formula & space group & case & theory & result & experimental value \\
\hline
α-TeO2 & P41212 & -2.4% uniaxial strain along [110] & DFT-PBEsol & unit-cell parameter a 4.750 Å; c 7.491 Å; calculated density 6.274 g/cm^3; largest O–ligand distance in the first coordination shell 2.128 Å; average strain perpendicular to the loading direction 0.021 % & unstrained TeO2 (P43212): a = 4.811, c = 7.613 Å (powder X-ray diffraction); unstrained TeO2 (tetragonal, P41212): density = 5.99 g/cm³ (298 K, X-ray density) \\
CuAu-type GaInP$_2$ & - & +1.5% uniaxial strain along [110] & DFT-PBEsol & unit-cell parameter a 4.009 Å; c 5.663 Å; calculated density 4.499 g/cm^3; mean nearest-neighbor separation 2.421 Å; d$_{min}$(In–first shell) 2.525 Å; largest In–ligand distance in the first coordination shell 2.525 Å & - \\
Ge$_2$STe & Pm, No. 6 & - & DFT-PBEsol & unit-cell parameter a 4.176 Å; length of lattice vector b 3.962 Å; c 5.822 Å; calculated density 5.268 g/cm^3; mean nearest-neighbor separation 2.566 Å; cell angle beta (conventional cell) 93.70 deg & - \\
Al$_2$GaCaAs & P3m1, No. 156 & -2% uniaxial strain along [0001] & DFT-PBE & unit-cell parameter a 4.249 Å; c 7.095 Å; calculated density 3.573 g/cm^3; mean nearest-neighbor separation 2.648 Å; d$_{min}$(Ca–first shell) 3.003 Å; largest Ca–ligand distance in the first coordination shell 3.086 Å & - \\
FeCo & Pm$\bar{3}$m, No. 221 & - & DFT-PBEsol & unit-cell parameter a 2.797 Å; calculated density 8.708 g/cm^3; mean nearest-neighbor separation 2.423 Å; d$_{min}$(Co–first shell) 2.423 Å; largest Co–ligand distance in the first coordination shell 2.423 Å & a = 2.855 Å (CsCl type (B2)), density = 8.23 g/cm³ (wairauite, calculated from X-ray cell) \\
NbTaP$_2$ & P$\bar{6}$m2, No. 187 & at 4 GPa & DFT (r2SCAN) & unit-cell parameter a 3.298 Å; c 6.620 Å; calculated density 8.940 g/cm^3; mean nearest-neighbor separation 2.522 Å; d$_{min}$(P–first shell) 2.521 Å; largest P–ligand distance in the first coordination shell 2.525 Å & - \\
MoTaS$_2$Se$_2$ & P$\bar{6}$m2, No. 187 & -3% biaxial strain in the (0001) plane & PBE+D3(BJ) & unit-cell parameter a 3.187 Å; c 12.48 Å; calculated density 7.551 g/cm^3; mean nearest-neighbor separation 2.482 Å; d$_{min}$(Se–first shell) 2.558 Å; largest Se–ligand distance in the first coordination shell 2.558 Å & - \\
beta-Ga$_2$O$_3$ & C2/m, No. 12 & +1.2% biaxial strain in the (001) plane & DFT-PBEsol & unit-cell parameter a 12.42 Å; length of lattice vector b 3.086 Å; c 5.773 Å; calculated density 5.794 g/cm^3; mean nearest-neighbor separation 1.874 Å; d$_{min}$(O–first shell) 1.841 Å & Ga2O3 (C2/m): a = 4.982, c = 13.433 Å (298 K, on the paper's own axes); unstrained Ga2O3 (beta, C2/m): density = 5.88 g/cm³ \\